Calculated properties

Compound	Symmetry	System	Method	Remark	Result	observed
monoclinic LiHgBr₃	C2/m	-	r2SCAN+D3(BJ)	-	theoretical bandgap 2.3 eV	-
NaCl-type CrC	-	-0.8% (110) biaxial strain	optB88-vdW	-	average volume per atom 9 Å^3/atom	-
CsRbS	P42/mmc	-	DFT (LDA)	-	E_f -1.1 eV per atom	-
trigonal BaSrSe₂O₈	P3̄m1	-	r2SCAN+D3(BJ)-ATM	-	E_f -1.8 eV per atom	-
monoclinic BiSeI	C2/m	-	PET-OMAD-S+D3(BJ) (machine-learned potential)	without LO-TO splitting	highest optical phonon frequency at Γ 182 cm^-1	BiSeI (Pnma): highest zone-centre phonon 181 cm⁻¹ (film, Raman)
monoclinic CsRbK₂Cd₄As₄	C2/m	-	hybrid DFT (HSE06)	-	theoretical bandgap 0.4 eV	-
triclinic Cu₂CdSnS₂TeSe	P1	-	MACE-MPA-0 (machine-learned potential)	-	GH 17.97 GPa; Young's modulus (Voigt–Reuss–Hill average) 48.17 GPa; ω_max(Γ) of the simulation cell 285.9 cm^-1; mixing energy relative to Cu₂CdSnS₂Se₂ and Cu₂CdSnS₂Te₂ in the C2 structure 5.411 meV atom⁻¹; Poisson's ratio (Hill) 0.340; longitudinal sound velocity vl (polycrystalline) 3.754 km/s	-
tetragonal Zn₂Y₆Ga₃Si	I4mm	-	SevenNet-l3i5 (machine-learned potential)	-	lowest q = 0 optical phonon frequency ν_opt (minus sign if imaginary) 66.77 cm^-1	-